DFT results

Si2GeSn in P-4m2, No. 115
functional: CHGNet 0.3.0 (machine-learned potential)
volume per atom: 24.8 A^3/atom

Al2BAs3 in I-4m2, No. 119
functional: PBEsol
volume per atom: 19.6 A^3/atom

hexagonal close-packed yttrium
functional: PBE
volume per atom: 33.0 A^3/atom
observed: volume 33.79 Å³/atom (diffraction)

Heusler LiAg2Sn
functional: rev-vdW-DF2
volume per atom: 19.0 A^3/atom
observed: volume 17.90 Å³/atom (293 K, diffraction)

rock-salt calcium monosulfide in Fm-3m, No. 225, biaxially strained by +1.6% in the (001) plane
functional: PBE+D3(BJ)
volume per atom: 23.0 A^3/atom
observed: unstrained CaS (Fm-3m): volume 23.03 Å³/atom (diffraction)

Heusler LiRhGa2
functional: rSCAN
volume per atom: 13.5 A^3/atom
observed: volume 13.55 Å³/atom (diffraction)

magnesium carbodiimide in R-3m, No. 166
functional: optB88-vdW
volume per atom: 11.0 A^3/atom

Al2NP in P-4m2
functional: PET-OMAD-S (machine-learned potential)
volume per atom: 14.8 A^3/atom

layered LiRhO2, uniaxial [11-20] strain of +1.6%
functional: PET-OMat-S (machine-learned potential)
volume per atom: 9.7 A^3/atom

LaCd2Ge2 in P-3m1
functional: r²SCAN
volume per atom: 25.0 A^3/atom

zinc-blende SnGe
functional: PBE
volume per atom: 29.9 A^3/atom

InAl2NAs2 in I-4m2, No. 119
functional: rSCAN
volume per atom: 19.1 A^3/atom

indium monophosphide
functional: PET-MAD-S 1.6 (machine-learned potential)
volume per atom: 25.7 A^3/atom
observed: volume 25.03 Å³/atom (diffraction)

BeHgS2 in R3m, No. 160, uniaxial [0001] strain of +3.6%
functional: PBEsol
volume per atom: 19.4 A^3/atom

nickel monoaluminide in R-3m, No. 166
functional: LDA
volume per atom: 11.4 A^3/atom
observed: NiAl (Pm-3m): volume 11.96 Å³/atom (diffraction)

CsCl-type ruthenium monoaluminide, uniaxial [110] strain of -1.6%
functional: PBEsol
volume per atom: 13.1 A^3/atom
observed: unstrained RuAl (Pm-3m): volume 13.39 Å³/atom (diffraction)